Simulation summary

With r²SCAN, we obtain for K2Ba3Mg2H12 (R-3m) a formation energy of -0.43 eV per atom. With DFT-LDA, we obtain for C8Hf7Th (Fm-3m) a bulk modulus of 240 GPa. With GGA-PBEsol, we obtain for BiVO4 (I41/acd) a shear modulus of 31 GPa and a Young's modulus of 83 GPa. With r²SCAN, we obtain for O3PbTc (I4/mcm) a formation energy of -1.50 eV per atom. Calculations on AsN12Sc4Y7 (P3m1) with r²SCANh yield a calculated band gap of 1.17 eV. With r²SCAN+D4, we obtain for CuAl2O3(OH) (P21/m) an energy above competing phases of 17 meV/atom. Calculations on α-BW (I41/amd) with r²SCAN yield a volume of 10.3 Å³ per atom. As measured, it has a volume of 10.27 Å³/atom (diffraction). With the study of a defect (r²SCAN+rVV10, against HSE06's band edges), we obtain for interstitial H in ZrPtPb (F-43m) a defect's formation energy in mid-gap, under the growth that favours it of 1.54 eV. With r²SCAN+U, we obtain for Ni2O8Te3 (C2/c) a density of 5.64 g/cm³ and an energy above competing phases of -19 meV/atom. With r²SCAN+U, we obtain for PdF2-type F2Ni a largest atomic moment of 1.76 μB, a magnetisation of 0.00 T and a lead of parallel spins over the best other order of -11 meV per magnetic atom. In experiments on F2Ni (rutile, P42/mnm), the ordered moment is 2 μB (for Ni). Calculations on VW4Ge2Si (I4/mcm) with r²SCAN yield a shear modulus of 129 GPa and a Young's modulus of 333 GPa. Calculations on CrGa2Pt4 (P-1) with r²SCAN yield a net magnetic moment of 0.00 μB per atom. Calculations on Ti2Co2AlSi (P21/m) with r²SCAN yield a volume of 13.5 Å³ per atom. With r²SCAN+rVV10, we obtain for CaCO3·H2O (Cmcm) a density of 2.38 g/cm³, an energy above competing phases of 59 meV/atom and a cohesive energy of 5.14 eV/atom. Calculations on Bi2Ge2S7 (P1) with r²SCAN+rVV10 yield a formation energy of -0.32 eV per atom. With r²SCAN, we obtain for Hf6N9Sc8 (R3m) a calculated band gap of 0.00 eV.